Computed values

PET-OMat-S (machine-learned potential) run on BeZnS2 (Pmn21) finished: volume = 17.1 Å³ per atom
DFT (r2SCAN) run on K2NaCrF6 (Fm-3m), Sn substituting for Cr, 1 in 4 finished: length of lattice vector a = 8.343 Å, average of the 6 shortest interatomic distances from the doping site = 2.117 Å, ΔV/V (per-atom volumes) = 4.021 %
DFT (r2SCAN) run on Al3CoRu2 (#129) finished: length of lattice vector a = 4.145 Å, lattice constant c = 8.839 Å
PBE0 run on BaO7Rh4S (#8), mid pair finished: calculated largest energy gap near the Fermi level = 1.906 eV, calculated HOMO-LUMO gap = 0.857 eV
hybrid DFT (HSE06) run on GeS4Se4Sn3, Cl_{S} (site 3 of 4) in a sheet, 1 out of 12 (remark: doubtful) finished: E_vac − EF = 5.25 eV
DFT-PBEsol run on Y2Co2IrRh (C2/m) (remark: not the ground state) finished: volume = 15.9 Å³ per atom
hybrid DFT (HSE06) run on (010) Ge4Ir2LaSr surface (#38), 8.8 Å thin film finished: DOS near EF (about ±0.2 eV) = 0.451 states/eV per atom
hybrid DFT (HSE06) run on (10-10) Ge2Ir2LaMg surface (#164), 11.2 Å thin film (remark: doubtful) finished: DOS near EF (about ±0.2 eV) = 0.462 states/eV per atom
r²SCAN+D3(BJ)-ATM run on Zn2GeO4 (R-3) finished: calculated band gap = 2.73 eV [experiment: band gap 4.4 eV (powder, diffuse reflectance)]
WC run on Ba4SO3 (P-43m) (remark: doubtful: it includes the strain energy of another functional's geometry) finished: mixing energy relative to BaO and BaS in the F-43m structure = 47.12 meV atom⁻¹
DFT (LDA) run on TaO (Pm-3m), (110) surface, 15.8 Å film finished: E_vac − EF = 3.77 eV
DFT (r2SCAN) run on CaAl2S2Se2 (Cccm), neutral Ca vacancy, 56-atom cell (remark: doubtful) finished: net magnetic moment of the simulation cell (spin only) = 0.498 μB, max. atomic spin moment ms = 0.039 μB
hybrid DFT (HSE06) run on Ta2Mo (C2/m), (100) surface, 4.0 Å film (remark: doubtful) finished: DOS near EF (about ±0.2 eV) = 0.991 states/eV per atom
MS0 run on Sn6Te2Se3 (C2) finished: DOS near EF (about ±0.4 eV) = 0.378 states/eV per atom
DFT (r2SCAN) run on InO4W (#65) finished: length of lattice vector a = 6.771 Å, length of lattice vector b = 7.001 Å, lattice constant c = 3.046 Å
OFR2 run on C2UW (#62) finished: DOS near EF (about ±0.4 eV) = 0.999 states/eV per atom
SevenNet-0 (machine-learned potential) run on Ti6Ge2Si (P31m), Sb substituting for Si, 1 in 6 finished: substitutional energy = 1.10 eV
vdW-DF2 run on Rh2ZnIn2 (P4/mbm), (100) surface, 13.0 Å film (remark: doubtful: it includes the strain energy of another functional's geometry) finished: E_surf = 1.14 J/m²
HSE12 run on WMoS3Se, neutral S-on-W antisite in a sheet, 36-atom cell (remark: doubtful) finished: IP = 5.92 eV
rev-vdW-DF2 run on AsC2InV4 (#187) (remark: doubtful: it includes the strain energy of another functional's geometry) finished: ΔHf = -0.50 eV per atom
PET-OMat-S (machine-learned potential) run on As4MoV (#8) finished: G_VRH = 82.30 GPa, Hill Young's modulus EH = 200.3 GPa, ν (Hill average) = 0.217, longitudinal sound velocity vl (polycrystalline) = 5.550 km/s, transverse elastic wave velocity in the polycrystal = 3.336 km/s, ΘD (elastic) = 429.7 K
DFT-PBEsol run on Ag2CaGeS4 (#23) finished: volume = 21.0 Å³ per atom
PBEsol+DMFT run on C4CrHfTi2 (#12) finished: max. long-lived d moment (PM state) = 1.059 μB, largest equal-time local magnetic moment of any d shell = 2.149 μB, effective mass enhancement = 1.859
HISS run on Ni12P7Sc2 (#174), neutral V_{Sc} (18-fold site), simulation box of 42 atoms finished: DOS near EF (about ±0.4 eV) = 0.360 states/eV per atom